Computed values

Ruddlesden–Popper Ti2Sr3O7 [I4/mmm, #139], on the r2SCAN structure; TASK; calculated least direct gap: 3.00 eV
cubic Sc2O3 [Ia-3, #206]; r2SCANh; calculated least direct gap: 5.40 eV [measured: band gap 6.0 eV (cubic)]
yellow-phase PbCsI3, on the r2SCAN+rVV10 structure; G0W0@r2SCAN, plus r2SCAN's shift by spin-orbit coupling; calculated least direct gap: 3.33 eV
orthorhombic ZnTmCsTe3 [Cmcm, #63], on the r2SCAN+rVV10 structure; DD-r2SCANH (remark: 4f levels left out); calculated least direct gap: 2.58 eV
CdCl2-type CoCl2; PBE0; calculated least direct gap: 5.08 eV [measured: optical gap 3.35 eV (single crystal, charge-transfer absorption edge)]
monoclinic Tl2Te3 [Cc, #9], on the r2SCAN+rVV10 structure; HSE06 with spin-orbit coupling; calculated least direct gap: 0.99 eV [measured: Tl2Te3 (C2/c): band gap 0.7 eV (single crystal, conductivity and Hall effect)]
pyrite-type OsTe2; B3LYP; calculated least direct gap: 1.20 eV
TlTaS3 [Pnma], on the r2SCAN structure; G0W0@r2SCAN; calculated least direct gap: 1.33 eV [measured: optical gap 0.78 eV (at an unstated temperature)]
FeSi-type OsSi [P213], on the r2SCAN structure; G0W0@r2SCAN; calculated least direct gap: 0.84 eV [measured: band gap 0.34 eV (cubic FeSi type, 300 K)]
pyrite-type RuS2, on the r2SCAN structure; LAK; calculated least direct gap: 1.33 eV [measured: smallest direct gap 1.85 eV]
omeiite (OsAs2) [Pnnm]; r2SCAN0; calculated least direct gap: 2.44 eV
orthorhombic Sn2BaS5 [Pccn, #56], on the r2SCAN+rVV10 structure; an optimally tuned hybrid with spin-orbit coupling; calculated least direct gap: 2.92 eV